Computed values

crystal & space group & system & method & remark & result & experiment \\
\hline
ordered Ba$_{0.8}$Sr$_{0.2}$Te & R$\bar{3}$m, #166 & uniaxial [0001] strain of +1.2% & SevenNet-0 (machine-learned potential) & - & volume 43 Å³ per atom & - \\
Sc$_2$HfTe$_4$ & Cmmm, #65 & - & r2SCAN & without LO-TO splitting & top optical phonon 226 cm⁻¹ & - \\
Ba6NaCd2In3 & Immm & - & BEEF-vdW & - & density of states within about 0.4 eV of the Fermi level 0.818 states/eV per atom & - \\
ScIr$_2$In & Fm$\bar{3}$m, #225 & - & r²SCAN+rVV10 & - & volume 16 Å³ per atom & - \\
CsBrF$_2$ & Pnnm, #58 & (010) in-plane biaxial strain of +1.5%, no out-of-plane cell relaxation & PBEsol & - & static permittivity 6 & - \\
La$_2$Ge$_2$S & R$\bar{3}$m, #166 & - & r2SCAN & - & volume 25 Å³ per atom & - \\
CaAc$_2$O$_4$ & I4/mmm, #139 & - & PBEsol & doubtful & hole mass (harmonic mean over directions) 0.891 m_e & - \\
YIrRh$_2$C & P4/mmm, #123 & - & r²SCAN+D3(BJ)-ATM & - & volume 14 Å³ per atom & - \\
SbGa$_3$Se$_4$Te$_2$ & Cm, #8 & - & PET-MAD-S 1.6+D3(BJ) (machine-learned potential) & without LO-TO splitting & top optical phonon 271 cm⁻¹ & - \\
CaLa$_2$Cu & P4mm, #99 & - & PBEsol & - & energy of formation 0.0 eV per atom & - \\
NbRuIr & P6$_3$/mmc, #194 & - & MACE-MPA-0 (machine-learned potential) & without LO-TO splitting & top optical phonon 207 cm⁻¹ & - \\
Cu$_2$Si & Fm$\bar{3}$m, #225 & - & PBEsol & without LO-TO splitting & top optical phonon 338 cm⁻¹ & - \\
MgCdZnMoO$_6$ & R3, #146 & - & HSE06 & - & calculated band gap 3.4 eV & - \\
zirconium disulphide & R$\bar{3}$m, #166 & (0001) in-plane biaxial strain of +2% & r²SCAN+D3(BJ) & - & volume 24 Å³ per atom & - \\
WNb$_2$Rh$_3$ & P4/mmm, #123 & - & r2SCAN & - & energy of formation -0.3 eV per atom & - \\
SbCl$_2$Br & P1, #1 & - & HISS & - & calculated smallest direct gap 3.204 eV & - \\
Mg$_4$Co & I4/m, #87 & - & SevenNet-l3i5 (machine-learned potential) & - & energy of formation 0.1 eV per atom & - \\
Lu$_2$BiSbO$_6$ & R3, #146 & - & MACE-MPA-0+D3(BJ) (machine-learned potential) & - & volume 16 Å³ per atom & - \\
L21 NbCo$_2$Al & - & (001) in-plane biaxial strain of -0.8% & HSE06 & - & volume 13 Å³ per atom & - \\
ordered BaS$_{0.5}$Se$_{0.5}$ & R$\bar{3}$m, #166 & - & LDA & - & calculated band gap 1.7 eV & - \\
Ni$_2$Co$_3$ & I4/mmm, #139 & - & EAM (force field) & - & lowest optical phonon at the zone centre (negative if imaginary) 167.8 cm⁻¹ & - \\
zircon lutetium vanadate & - & - & PBEsol & without LO-TO splitting & top optical phonon 907 cm⁻¹ & highest zone-centre phonon 899 cm⁻¹ (Raman) \\
Ca2IrH5 & I4mm & on the lattice of Sr2IrH5 & HSE06 & - & mean distance to the nearest neighbour 1.933 Å; mean distance from the Ca site to its 10 nearest neighbours 2.715 Å & - \\
CaLaPS & R3m, #160 & - & HSE06 & - & volume 26 Å³ per atom & - \\